Formula & Space group & Case & measured & Functional & Remark & Result \\
\hline
Ba2CuO3 & Immm & Al substituting for Cu, 1 in 5 & - & GGA-PBEsol & doubtful: the average over energy may be far from the value at the Fermi level itself, and can even change the other way & density of states within about 0.4 eV of the Fermi level 0.115 states/eV per atom \\
PuBr3 & #63 & nanosheet, 2 layers & - & LDA (VWN) & doubtful & density of states within about 0.2 eV of the Fermi level 2.817 states/eV per atom; spin polarisation near the Fermi level 100 % \\
ordered Cs0.6Rb0.4I & - & (100)-oriented film, about 8 Å thick ({211} on the underlying cubic axes), with Tl for the outermost Cs & - & r²SCAN & - & electron affinity 3.16 eV \\
Al7PSb6 & #119 & - & - & HSE06 & - & computed widest gap near the Fermi level 1.449 eV; computed gap between filled and empty levels 1.449 eV \\
ordered Mg0.2Zn0.8Se0.2S0.8 & #8 & - & - & PBEsol+D3(BJ) & - & mean electron mass 0.17 m_e \\
scheelite-type LuVO4 & I41/a & Sr substituting for Lu, 1 in 4 & undoped LuVO4 (I41/amd): band gap = 3.76 eV (optical absorption) & GGA-PBEsol & - & computed widest gap near the Fermi level 2.627 eV; computed gap between filled and empty levels 0.000 eV \\
Ti2Nb2CN3 & P4mm & - & - & r2SCAN+rVV10 & - & density of states within about 0.2 eV of the Fermi level 0.401 states/eV per atom \\
VS & #187 & neutral H interstitial (H(i)), 36-atom cell, S-rich & - & GGA-PBEsol & - & defect formation energy 0.45 eV \\
Ca2Rh6B & #225 & - & - & SCAN+rVV10 & - & density of states within about 0.4 eV of the Fermi level 0.732 states/eV per atom \\
Fe5Co3Pt2 & P4/mmm & (110) surface, 7.7 Å film & - & r²SCAN & - & computed band gap 0.00 eV \\
Ti2Co3Si & #194 & - & - & MACE-MPA-0 (machine-learned potential) & - & volume 12.3 Å³/atom \\
ordered In0.5Ga1.5NAs(010) & #8 & 7.2 Å film & - & r²SCAN & - & mean distance to the nearest neighbour 2.076 Å; distance between the film's outermost nuclei 6.842 Å; shortest distance between two atoms 1.879 Å \\